DFT results

Compound  Symmetry  System  Functional  Remark  Result  measured
FeSn2  Fmmm  -  CHGNet 0.3.0 (machine-learned potential)  -  mean atomic volume 19.4 A^3/atom  FeSn2 (I4/mcm): volume = 18.97 Å³/atom (diffraction)
SnWO5  Pm, #6  -  GGA-PBE  doubtful: it includes the strain energy of another functional's geometry  E_f -1.69 eV per atom  -
Ga2AlN3  P3m1, #156  P3m1 site ordering, fraction of unlike pairs = 17%  GGA-PBE  doubtful: it includes the strain energy of another functional's geometry  energy difference ΔE with respect to the P3m1 arrangement having 33% dissimilar-atom pairs -0.920 meV per atom  -
ordered Mg0.25Zn0.75S0.75Te0.25  P3m1, #156  -1.5% strain applied along the [11-20] axis  GGA-PBEsol  -  strain energy E_s 1.172 meV per atom; applied uniaxial stress (σ > 0 for tension) -1.137 GPa  -
stannite Cu2HgGeS4  I-42m  -  LDA  -  lowest Γ-point phonon frequency excluding acoustic modes (imaginary reported as negative) 45.21 cm⁻¹  -
ordered AlP0.5As0.5  R3m, #160  -  GGA-PBE  -  E_f -0.55 eV per atom  -
vanadium(III) nitride  P6_3/mmc, #194  -  PET-OMAD-S (machine-learned potential)  -  bulk modulus B 322 GPa  VN (Fm-3m): bulk modulus = 267.7 GPa (film, from elastic constants measured by line-focus acoustic microscopy)
ordered ZnS0.25Se0.5Te0.25  P3m1, #156  biaxially strained by +1.6% in the (0001) plane  PBEsol+D3(BJ)  -  mean atomic volume 22.6 A^3/atom  -
Pb2SnS2Se  Imm2  -3% biaxial strain in the (001) plane  MACE-MPA-0 (machine-learned potential)  -  mean atomic volume 27.0 A^3/atom  -
ordered W0.75Mo0.25S2  Pmm2, #25  ε_biax = -1.5% in the (010) plane, all other strains zero  GFN1-xTB (tight binding)  -  calculated band gap 1.56 eV  W0.75Mo0.25S2 (alloy, P63/mmc): optical gap = 1.9 eV (1 layer, reflectance contrast at room temperature)
CoNiGe2Si2  R-3m, #166  +1.12% shear deformation between [1-100] and [0001]  GGA-PBEsol  -  mean nearest-neighbor separation 2.344 Å; shortest Ge–neighbor distance in the first coordination shell 2.328 Å; longest center-to-vertex distance in the Ge coordination polyhedron 2.398 Å  -
ordered Hf0.5Ti0.5OsAs  Amm2, #38  -  GGA-PBEsol  doubtful: the average over energy may be far from the value at the Fermi level itself, and can even change the other way  density of states within about 0.4 eV of the Fermi energy 0.560 states/eV per atom  -
ordered Hf0.25Ti0.75  Imm2, #44  -2.4% strain applied along the [100] axis  vdW-DF2  -  calculated band gap 0.00 eV  -
Rb4GeS4  P-43m  -  SevenNet-0 (machine-learned potential)  -  lowest Γ-point phonon frequency excluding acoustic modes (imaginary reported as negative) 23.14 cm⁻¹  -
Li2H2OS  Pm  -  GGA-PBEsol  -  E_f -1.11 eV per atom  -
IrV3O8  C2/m, #12  -  r²SCAN  -  calculated band gap 0.00 eV  -
PdNi6AgIn4  Pmm2, #25  biaxially strained by +2.25% in the (001) plane  PET-OMAD-S (machine-learned potential)  -  mean atomic volume 16.6 A^3/atom  -
MnFeCo2  I-4m2  on the lattice of MnFePt2  r²SCAN+rVV10  -  net spin moment 0.91 μ_B/atom  -
MoSn4S10  P-3m1, #164  -  optB88-vdW  -  calculated band gap 0.00 eV  -
lead zirconium oxide  I4/m, #87  -  PET-OMAD-S (machine-learned potential)  -  mean atomic volume 17.1 A^3/atom  PbZrO3 (Pbam): volume = 14.27 Å³/atom (100 K, diffraction)
PbSiGe2  P3m1  +0.75% biaxial strain in the (0001) plane  GGA-PBE  doubtful  mean magnitude of the group velocity on the Fermi surface 3.892 10⁵ m/s  -
L10 iron palladium  -  NM calculation  r²SCAN+rVV10  doubtful: it includes the strain energy of another functional's geometry  relative energy vs. the run started from ferromagnetic order 1633 meV per Fe atom  -
ordered TiGe0.5Si0.5  P4/mmm, #123  -  MACE-MPA-0 (machine-learned potential)  -  E_f -0.47 eV per atom  -
BiVSe4  Cmmm, #65  -  GGA-PBEsol  -  density of states within about 0.2 eV of the Fermi energy 0.739 states/eV per atom; spin polarization ratio near the Fermi energy 39.43 %; maximum atom-resolved spin moment 0.968 μ_B  -
TaWRu3Co3  P4mm, #99  biaxially strained by -1.5% in the (001) plane  PET-MAD-S 1.6 (machine-learned potential)  -  mean atomic volume 12.8 A^3/atom  -
Ga2AlBP4  Pm, #6  biaxially strained by -1.5% in the (001) plane  RPBE+D3  -  strain energy E_s 5.525 meV per atom; direction-averaged in-plane stress σ_ip (positive for tension) -3.242 GPa  -
HfTi2Nb3N6  C2/m, #12  -1% strain applied along the [001] axis  GGA-PBEsol  -  mean atomic volume 10.2 A^3/atom  -
SnSiO4  Cmmm  -  HSE06  -  calculated band gap 3.64 eV  -
Ba2TiRuO6  P4/mmm, #123  -  LDA  -  E_f -2.86 eV per atom  -
ordered In0.75Ga0.25Te0.5Se0.5  P3m1, #156  -  PET-OMAD-S+D3(BJ) (machine-learned potential)  -  E_f -0.32 eV per atom  -
Ge2SiN4  P2_1/m, #11  -  GLLB-SC  -  hole eff. mass (directional harmonic avg.) 1.736 mₑ  -
PtNi3Ge2Si2  Pm, #6  -1% strain applied along the [010] axis  GGA-PBEsol  -  mean atomic volume 13.2 A^3/atom  -